AgZn2Y3 [P-3m1] by PET-OMAD-S (machine-learned potential) → average volume per atom 22.3 Å^3/atom
ordered Mg0.5Zn0.5S0.75Te0.25 [Cm] by r2SCAN+rVV10 → average volume per atom 23.0 Å^3/atom
AlZn5Ag4 [P4/mmm] by PET-OMat-S (machine-learned potential) → average volume per atom 16.2 Å^3/atom
Sn2CuAu2Ni [Immm] by PBEsol → average volume per atom 17.3 Å^3/atom
Ag2MgSiTe4 [I-42m] by PET-OMAD-S (machine-learned potential) → average volume per atom 30.6 Å^3/atom
AlV2 [I4/mmm] by PET-MAD-S 1.6 (machine-learned potential) → average volume per atom 14.1 Å^3/atom
ordered Be2Hf0.25Zr0.75 [Fmmm] by HSE06 → average volume per atom 13.4 Å^3/atom
SrMgPt2Si2 [P-3m1] by PBEsol → average volume per atom 18.9 Å^3/atom
ordered Hf0.5Ti0.5Ni [R-3m] by r2SCAN → average volume per atom 15.0 Å^3/atom
Ga2MgSe2Te2 [C2] by HSE06 → average volume per atom 29.0 Å^3/atom
Zn6CuRuSr2 [C2/m] by r2SCAN → average volume per atom 20.5 Å^3/atom
ordered Hf0.75Zr1.25Au2In [Amm2] by SOGGA11 → average volume per atom 20.5 Å^3/atom
Zn2MgTe3 [C2221] by SevenNet-0 (machine-learned potential) → average volume per atom 31.1 Å^3/atom
KFeAgF6 [C2] by HSE06 → average volume per atom 17.2 Å^3/atom
BaCuSF [P4/nmm] by PBEsol → average volume per atom 18.2 Å^3/atom
Ta2NiAl3 [R-3m] by BEEF-vdW → average volume per atom 14.9 Å^3/atom
half-Heusler PtTbSb by r2SCAN-L → average volume per atom 24.4 Å^3/atom
CaC2-type BaO2 by r2SCAN → average volume per atom 16.6 Å^3/atom [experiment: volume 16.52 Å³/atom (diffraction)]
BiCuTlCl6 [C2] by PET-OMat-S (machine-learned potential) → average volume per atom 31.9 Å^3/atom
At2Br5Cl [Cm] by SCAN+rVV10 → average volume per atom 34.4 Å^3/atom
In2Mg6Sr [P4/mmm] by HSE06 → average volume per atom 25.9 Å^3/atom
TaVW4Mo2 [P-4m2] by r2SCAN → average volume per atom 15.8 Å^3/atom
Y2NiP [Amm2] by r2SCAN → average volume per atom 20.3 Å^3/atom
Sc2YGdO6 [Pmn21] by PBEsol → average volume per atom 12.2 Å^3/atom
SnPd3Ni3Sr2 [P1] by r2SCAN → average volume per atom 18.5 Å^3/atom
Zr2Pd2AlSb [I-42d] by PBEsol → average volume per atom 20.2 Å^3/atom
Sn3In3Au3Pd [P3m1] by PBEsol → average volume per atom 22.5 Å^3/atom
Cu4Ni5 [I4/mmm] by MACE-MPA-0 (machine-learned potential) → average volume per atom 11.4 Å^3/atom
ZnBaP [C2/m] by r2SCAN → average volume per atom 27.7 Å^3/atom
WV2Si3Ge3 [C2] by PBEsol → average volume per atom 13.6 Å^3/atom
Sn3Pd2RhY2La [Amm2] by PET-OMat-S (machine-learned potential) → average volume per atom 22.5 Å^3/atom
VTa8 [I4/mmm] by PET-OMat-S (machine-learned potential) → average volume per atom 17.8 Å^3/atom